Simulation summary

* matlockite (PbFCl) (space group P4/nmm), -1% (100) biaxial strain: HSE06@PBE calculated minimum direct band gap 4.532 eV; vs measured: unstrained PbFCl (P4/nmm): optical gap 4.59 eV (single crystal, transmission edge)
* SnTiO2Se (space group Pmm2): r2SCAN (remark: doubtful: it relaxed to a cell whose proportions differ from the given one's by over 8%) calculated minimum direct band gap 1.239 eV
* α-quartz SiO2 (space group P3221), +3% uniaxial strain along [1-100]: PBEsol average lateral strain -0.314 %
* tetragonal BiOBr (space group P4/nmm): CHGNet 0.3.0+D3(BJ) (machine-learned potential) bulk modulus 28 GPa
* ordered Hf0.75Zr0.25N (space group Cmmm): PBE Θ_D (elastic) 519.4 K
* ordered AlP0.5As0.5 (space group P-4m2): r2SCAN (remark: without LO-TO splitting) highest Γ-point phonon frequency 417 1/cm
* Ta2Nb4C3 (space group Cm): r2SCAN theoretical density 10.13 g/cc, mean nearest-neighbor separation 2.192 angstrom, length of lattice vector a 11.31 angstrom, unit-cell parameter b 3.127 angstrom, unit-cell edge length c 7.348 angstrom, cell angle beta (conventional cell) 104.0 degrees
* fluorite-type RuO2: PBEsol volume per atom 9.0 A^3/atom; vs measured: RuO2 (P42/mnm): volume 10.46 Å³/atom (diffraction)